Computed values

Q: What does PBEsol give for a (110)-oriented surface of Fe2 Mn1 Ni3 in No. 47 (d_slab = 8.1 Å)?
A: The surface energy is 2.43 J/m2.

Q: What does PBE give for a (010)-oriented surface of Nb1 W1 in No. 67 (d_slab = 4.5 Å)?
A: The density of states within about 0.2 eV of the Fermi level is 1.226 states/eV per atom.

Q: What does AM05 give for a Bi dopant on a Ta site in Ba2 O6 Sn1 Ta1 in No. 123 (sublattice concentration 1/4)?
A: The density of states within about 0.4 eV of the Fermi level is 0.054 states/eV per atom.

Q: What does PBEsol give for a neutral Ge vacancy (next to 4 Ge) in ordered Ge₀.₇₅Si₀.₂₅ in No. 44 (32-atom simulation cell, Ge-rich chemical potentials) (remark: doubtful)?
A: The formation energy is 2.08 eV.

Task: estimate the PBEsol result for a (100)-oriented surface of Au1 Ge2 Ru1 in No. 31 (d_slab = 7.3 Å).
Answer: surface energy 1.39 J/m2

Q: What does PBE give for a Ta dopant on a Ti site in TiAl₃ (titanium trialuminide) in No. 12 (sublattice concentration 1/8)?
A: The substitution energy is 0.61 eV.

Q: What does PBE+D3(BJ) give for a nanosheet of S1 Se1 Si1 in No. 156 (number of layers: 2)?
A: The calculated band gap is 0.43 eV.

Q: What does PBE give for a (101̄0)-oriented surface of Al3 Pt2 in No. 164 (d_slab = 3.6 Å) (remark: doubtful: it includes the strain energy of another functional's geometry)?
A: The surface energy is 1.84 J/m2.

Task: estimate the PBE+D3(BJ) result for neutral Cd on the Al site in Al4 Cd1 O8 Zn1 in No. 216 (periodic cell with 28 atoms).
Answer: largest spin moment on one atom 0.160 μB

Q: What does LDA give for a (112̄0)-oriented surface of KYF₄ (potassium yttrium tetrafluoride) in No. 166 (d_slab = 6.0 Å)?
A: The surface energy is 0.65 J/m2.

Q: What does LAK give for a (112̄0)-oriented surface of Cd1 Hg1 S1 Te1 in No. 156 (d_slab = 8.7 Å)?
A: The electron affinity is 4.24 eV.

Q: What does PBEsol give for a nanosheet of ordered Hf₀.₅Ti₀.₅Se₂ in No. 12 (1-layer slab)?
A: The work function is 5.28 eV.

Q: What does PBE give for the (111) surface of Rh in Fm-3m (6.5 Å film)?
A: The work function is 5.03 eV.
When it is measured, the work function is 5.46 eV (single crystal, (111) face, recommended value from a review of measurements).

Q: What does PBE give for a (111)-oriented surface of L12 Ni₃Ga (d_slab = 8.1 Å)?
A: The work function is 4.86 eV.

Task: estimate the PBEsol result for a neutral H interstitial in MoCoSi in F-43m (24-atom cell, from the pure elements) (remark: doubtful: it includes the strain energy of another functional's geometry).
Answer: formation energy 0.55 eV

Q: What does PET-OMat-S (machine-learned potential) give for a vanadium dopant on a Ta site in ordered Ta₀.₅Nb₀.₅N in No. 187 (sublattice concentration 1/9)?
A: The substitution energy is 0.14 eV.